First-principles data

- CsVWO6 (space group Cc): a learned potential, harmonic, on a structure that the potential relaxed and DFT didn't lowest optical phonon at Γ (negative if imaginary) by a learned potential 45 cm⁻¹, highest phonon at Γ without the LO shift by a learned potential 973 cm⁻¹, lowest phonon among the waves that double the cell (negative if imaginary) by a learned potential 37 cm⁻¹, most imaginary phonon (negative, or 0 if there is none) by a learned potential 0 cm⁻¹, top of the phonon spectrum by a learned potential 980 cm⁻¹, mean phonon frequency by a learned potential 375 cm⁻¹
- FeNbO₄ (space group P-42₁m): a learned potential, harmonic, on a structure that the potential relaxed and DFT didn't lowest optical phonon at Γ (negative if imaginary) by a learned potential 84 cm⁻¹, highest phonon at Γ without the LO shift by a learned potential 845 cm⁻¹, lowest phonon among the waves that double the cell (negative if imaginary) by a learned potential -38 cm⁻¹, most imaginary phonon (negative, or 0 if there is none) by a learned potential -38 cm⁻¹, top of the phonon spectrum by a learned potential 846 cm⁻¹ [observed: FeNbO4 (monoclinic, ordered wolframite type, P2/c): highest zone-centre phonon 818 cm⁻¹ (powder, Raman)]
- LiMgBi (space group F-43m): a learned potential, harmonic, on a structure that the potential relaxed and DFT didn't lowest optical phonon at Γ (negative if imaginary) by a learned potential 201 cm⁻¹, highest phonon at Γ without the LO shift by a learned potential 257 cm⁻¹, lowest phonon among the waves that double the cell (negative if imaginary) by a learned potential 43 cm⁻¹, most imaginary phonon (negative, or 0 if there is none) by a learned potential 0 cm⁻¹, top of the phonon spectrum by a learned potential 335 cm⁻¹, mean phonon frequency by a learned potential 179 cm⁻¹
- KHg₂F₅ (space group I4/mcm), element: F: PET-MAD, harmonic, on a structure that the potential relaxed and DFT didn't lowest optical phonon at Γ (negative if imaginary) by a learned potential 21 cm⁻¹, highest phonon at Γ without the LO shift by a learned potential 364 cm⁻¹, lowest phonon among the waves that double the cell (negative if imaginary) by a learned potential 23 cm⁻¹, top of the phonon spectrum by a learned potential 386 cm⁻¹
- LiCa₂NiN₂ (space group Pmmm): a learned potential, harmonic, on a structure that the potential relaxed and DFT didn't lowest optical phonon at Γ (negative if imaginary) by a learned potential 56 cm⁻¹, highest phonon at Γ without the LO shift by a learned potential 932 cm⁻¹, lowest phonon among the waves that double the cell (negative if imaginary) by a learned potential 26 cm⁻¹, most imaginary phonon (negative, or 0 if there is none) by a learned potential 0 cm⁻¹, top of the phonon spectrum by a learned potential 932 cm⁻¹, mean phonon frequency by a learned potential 330 cm⁻¹
- NF₃ (space group I-43m): a learned potential, harmonic, on a structure that the potential relaxed and DFT didn't lowest optical phonon at Γ (negative if imaginary) by a learned potential -48 cm⁻¹, highest phonon at Γ without the LO shift by a learned potential 1057 cm⁻¹, lowest phonon among the waves that double the cell (negative if imaginary) by a learned potential -42 cm⁻¹, most imaginary phonon (negative, or 0 if there is none) by a learned potential -48 cm⁻¹, top of the phonon spectrum by a learned potential 1064 cm⁻¹
- TeS₂O₈ (space group P2/c): a learned potential, harmonic, on a structure that the potential relaxed and DFT didn't lowest optical phonon at Γ (negative if imaginary) by a learned potential -44 cm⁻¹, highest phonon at Γ without the LO shift by a learned potential 1424 cm⁻¹, lowest phonon among the waves that double the cell (negative if imaginary) by a learned potential -72 cm⁻¹, most imaginary phonon (negative, or 0 if there is none) by a learned potential -72 cm⁻¹, top of the phonon spectrum by a learned potential 1436 cm⁻¹
- V2Mo2Fe2Si5 (space group Ibam): a learned potential, harmonic, on a structure that the potential relaxed and DFT didn't lowest optical phonon at Γ (negative if imaginary) by a learned potential 115 cm⁻¹, highest phonon at Γ without the LO shift by a learned potential 525 cm⁻¹, lowest phonon among the waves that double the cell (negative if imaginary) by a learned potential 74 cm⁻¹, most imaginary phonon (negative, or 0 if there is none) by a learned potential 0 cm⁻¹, top of the phonon spectrum by a learned potential 525 cm⁻¹, mean phonon frequency by a learned potential 269 cm⁻¹
- Hf₂ZrGeO₈ (space group I-42m): a learned potential, harmonic, on a structure that the potential relaxed and DFT didn't lowest optical phonon at Γ (negative if imaginary) by a learned potential 95 cm⁻¹, highest phonon at Γ without the LO shift by a learned potential 785 cm⁻¹, lowest phonon among the waves that double the cell (negative if imaginary) by a learned potential 39 cm⁻¹, most imaginary phonon (negative, or 0 if there is none) by a learned potential 0 cm⁻¹, top of the phonon spectrum by a learned potential 866 cm⁻¹, mean phonon frequency by a learned potential 400 cm⁻¹
- CuTaMoO₆ (space group P1): a learned potential, harmonic, on a structure that the potential relaxed and DFT didn't lowest optical phonon at Γ (negative if imaginary) by a learned potential 53 cm⁻¹, highest phonon at Γ without the LO shift by a learned potential 970 cm⁻¹, lowest phonon among the waves that double the cell (negative if imaginary) by a learned potential 44 cm⁻¹, most imaginary phonon (negative, or 0 if there is none) by a learned potential 0 cm⁻¹, top of the phonon spectrum by a learned potential 972 cm⁻¹, mean phonon frequency by a learned potential 358 cm⁻¹
- Ca₃As₂F₄ (space group C222₁): a learned potential, harmonic, on a structure that the potential relaxed and DFT didn't lowest optical phonon at Γ (negative if imaginary) by a learned potential 53 cm⁻¹, highest phonon at Γ without the LO shift by a learned potential 423 cm⁻¹, lowest phonon among the waves that double the cell (negative if imaginary) by a learned potential 30 cm⁻¹, most imaginary phonon (negative, or 0 if there is none) by a learned potential 0 cm⁻¹, top of the phonon spectrum by a learned potential 431 cm⁻¹, mean phonon frequency by a learned potential 221 cm⁻¹
- Na₂MgMnF₆ (space group P2₁/m): a learned potential, harmonic, on a structure that the potential relaxed and DFT didn't lowest optical phonon at Γ (negative if imaginary) by a learned potential 66 cm⁻¹, highest phonon at Γ without the LO shift by a learned potential 499 cm⁻¹, lowest phonon among the waves that double the cell (negative if imaginary) by a learned potential 55 cm⁻¹, most imaginary phonon (negative, or 0 if there is none) by a learned potential 0 cm⁻¹, top of the phonon spectrum by a learned potential 548 cm⁻¹, mean phonon frequency by a learned potential 257 cm⁻¹
- Ca₂Nb₂O₇ (space group Pna2₁): a learned potential, harmonic, on a structure that the potential relaxed and DFT didn't lowest optical phonon at Γ (negative if imaginary) by a learned potential 48 cm⁻¹, highest phonon at Γ without the LO shift by a learned potential 948 cm⁻¹, lowest phonon among the waves that double the cell (negative if imaginary) by a learned potential 47 cm⁻¹, most imaginary phonon (negative, or 0 if there is none) by a learned potential 0 cm⁻¹, top of the phonon spectrum by a learned potential 956 cm⁻¹, mean phonon frequency by a learned potential 347 cm⁻¹
- K₃TaSeS₃ (space group R3m): a learned potential, harmonic, on a structure that the potential relaxed and DFT didn't lowest optical phonon at Γ (negative if imaginary) by a learned potential 61 cm⁻¹, highest phonon at Γ without the LO shift by a learned potential 429 cm⁻¹, lowest phonon among the waves that double the cell (negative if imaginary) by a learned potential -36 cm⁻¹, most imaginary phonon (negative, or 0 if there is none) by a learned potential -36 cm⁻¹, top of the phonon spectrum by a learned potential 439 cm⁻¹
- Na₂Pd₅AuHg₁₀ (space group Immm), element: Na: a learned potential, harmonic, on a structure that the potential relaxed and DFT didn't lowest optical phonon at Γ (negative if imaginary) by a learned potential 27 cm⁻¹, highest phonon at Γ without the LO shift by a learned potential 226 cm⁻¹, lowest phonon among the waves that double the cell (negative if imaginary) by a learned potential 9 cm⁻¹, most imaginary phonon (negative, or 0 if there is none) by a learned potential 0 cm⁻¹, top of the phonon spectrum by a learned potential 226 cm⁻¹, mean phonon frequency by a learned potential 93 cm⁻¹
- Hg₂BeCl₄ (space group Pnma): a learned potential, harmonic, on a structure that the potential relaxed and DFT didn't lowest optical phonon at Γ (negative if imaginary) by a learned potential -15 cm⁻¹, highest phonon at Γ without the LO shift by a learned potential 622 cm⁻¹, lowest phonon among the waves that double the cell (negative if imaginary) by a learned potential -13 cm⁻¹, most imaginary phonon (negative, or 0 if there is none) by a learned potential -15 cm⁻¹, top of the phonon spectrum by a learned potential 673 cm⁻¹